DFT results

rhombohedral GaTlTeS (R3m), isolated sheet, 4 layers
functional: DFT (LDA)
WF: 4.78 eV

(001)-oriented orthorhombic MoW₂Si₆ surface (Immm), 19.4 Å film
functional: DFT-r2SCAN
WF: 5.00 eV

(100)-oriented orthorhombic TiHfN surface (Pmn2₁), 7.9 Å film
functional: PW91
WF: 2.69 eV

(001)-oriented monoclinic Co₂GeSi surface (P2₁), 4.6 Å film
functional: DFT-PBE
WF: 4.58 eV

LaAu (Cmcm), (010) surface, 17.0 Å film
functional: DFT-PBEsol
WF: 2.73 eV

RuFe2 (Fmmm), (100) surface, 5.7 Å film
functional: DFT-PBEsol
WF: 3.91 eV

(001)-oriented MnP-type nickel germanide surface, 5.7 Å film
functional: DFT-PBE
WF: 4.39 eV

rhombohedral GeSb₂Se₄ (R3m), isolated sheet, 2 layers
functional: r2SCAN+rVV10
remark: doubtful
WF: 5.81 eV

(100)-oriented monoclinic NiCoSi₄ surface (C2/m), 18.5 Å film
functional: DFT-PBE
WF: 4.90 eV

TaVAs₂Br₂, isolated sheet
functional: DFT-PBEsol
remark: doubtful
WF: 3.94 eV

SiSSe, substitutional arsenic on the selenium site (AsSe) in a sheet, 1 in 12
functional: DFT-PBE
remark: doubtful
WF: 5.65 eV

(111)-oriented fcc rhodium metal surface, 6.5 Å film
functional: PW91
WF: 5.09 eV
lab value: work function = 5.6 eV ((111) face)

D019 Fe3Ga (P63/mmc), (0001) surface, 8.2 Å film
functional: DFT-r2SCAN
WF: 4.82 eV

(010)-oriented orthorhombic NbTa surface (Cmmm), 18.6 Å film
functional: DFT-r2SCAN
WF: 4.70 eV

(112̄0)-oriented rhombohedral Nb₄C₃ surface (R3m), 6.2 Å film
functional: DFT-PBEsol
WF: 3.79 eV

(010)-oriented orthorhombic BiInBa₂ surface (Amm2), 8.0 Å film
functional: DFT-PBE
WF: 2.92 eV

(010)-oriented orthorhombic TiZrSi₂ surface (Pmn2₁), 20.1 Å film
functional: DFT-PBEsol
WF: 2.66 eV

(112̄0)-oriented WC-type molybdenum mononitride surface, 8.6 Å film
functional: DFT-PBE
WF: 4.34 eV
lab value: MoN (phase not stated): work function = 5.33 eV (capacitor top electrode material)

(110)-oriented cubic MoOS surface (F4̄3m), 5.9 Å film
functional: DFT-PBE
WF: 4.48 eV

RuNiSi2 (P21), (001) surface, 13.7 Å film
functional: DFT-PBE
WF: 4.50 eV

HfSTe (P3m1), sheet, 1 layer
functional: PBE+D3(BJ)
remark: doubtful
WF: 4.72 eV

tantalum monoboride, film, in (110) orientation,, about 11 Å thick
functional: DFT-PBE
WF: 4.27 eV

(112̄0)-oriented rhombohedral TiCuO₂ surface (R3̄m), 4.4 Å film
functional: DFT-PBE
WF: 3.49 eV

(010)-oriented orthorhombic Pd₂SiGe surface (Pmc2₁), 18.5 Å film
functional: DFT-PBEsol
WF: 4.37 eV

(010)-oriented orthorhombic Ni₂Pd₄Si₃ surface (Amm2), 21.2 Å film
functional: DFT-PBEsol
WF: 4.82 eV

(101̄0)-oriented trigonal Sn₂AuLi surface (P3̄m1), 3.7 Å film
functional: DFT (LDA)
WF: 4.44 eV

WP2 (Cmc21), (010) surface, 16.6 Å film
functional: DFT-PBE
WF: 5.07 eV

(101̄0)-oriented trigonal Nb₂TaC₃ surface (P3̄m1), 8.2 Å film
functional: DFT-PBE
WF: 4.08 eV

Ga (Cmce), (010) surface, 19.1 Å film
functional: DFT (LDA)
WF: 4.75 eV
lab value: Ga (Cmce): work function = 4.28 eV (clean surface in vacuum)

titanium, film, in (101̄0) orientation,, about 14 Å thick, with Mo for the outermost Ti
functional: DFT-PBEsol
WF: 4.36 eV

(110)-oriented tetragonal FeCrV₂ surface (P4/mmm), 6.0 Å film
functional: DFT-PBE
remark: doubtful
WF: 4.69 eV

PtGeSe (Pca21), (100) surface, 12.0 Å film
functional: DFT-PBEsol
WF: 4.88 eV